First-principles data

HISS gives calcite-type FeBO3 (space group R-3c, no. 167) (r2SCAN+U relaxed structure) a calculated band gap of 4.7 eV.

r2SCAN+U gives Mn7SiO12 (space group I41/acd, no. 142) a calculated band gap of 0.6 eV.

HSE06+D3 predicts that rocksalt YbSe (space group Fm-3m, no. 225) has a calculated band gap of 0.9 eV. Experiment gives it a band gap of 1.45 eV (upper end of a quoted experimental range).

B3LYP predicts that BaEr2ZnO5 (space group Pnma, no. 62) (remark: 4f levels left out) has a calculated band gap of 5.1 eV.

HSE06 gives KEuPSe4 (space group P21/m, no. 11) a calculated band gap of 1.8 eV. Experiment gives KEuPSe4 (P21/m) an optical gap of 1.88 eV (at an unstated temperature).

r2SCAN0 predicts that CaMgSi (space group Pnma, no. 62) has a calculated band gap of 1.0 eV. In experiments on it, the band gap is 0.26 eV (photoemission).

HSEsol predicts that Ca2CuO3 (space group Immm, no. 71) has a calculated band gap of 3.1 eV. When Ca2CuO3 (Immm) is measured, the band gap is 1.7 eV (electron spectroscopy).

LC-ωPBE predicts that KF (space group Fm-3m, no. 225) (at the r²SCAN equilibrium geometry) has a calculated band gap of 14.0 eV. In the lab, it shows a band gap of 11.0 eV.

HSE06 predicts that Ba2YGaTe5 (space group Cmc21, no. 36) (lattice parameters and atomic positions from r2SCAN+rVV10) has a calculated band gap of 1.1 eV. Measurements on Ba2YGaTe5 (Cmc21) find a band gap of 1.08 eV (powder, diffuse reflectance).

r2SCAN+D4 gives MgBr2 (space group P-3m1, no. 164) a calculated band gap of 5.2 eV. When it is measured, the band gap is 8.2 eV.

G0W0 from r2SCAN+U with spin-orbit coupling gives NiTa2O6 (space group P42/mnm, no. 136) (r2SCAN+U relaxed structure) a calculated band gap of 4.4 eV.

r2SCAN0 predicts that K3CdB5O10 (space group P21/c, no. 14) has a calculated band gap of 6.8 eV.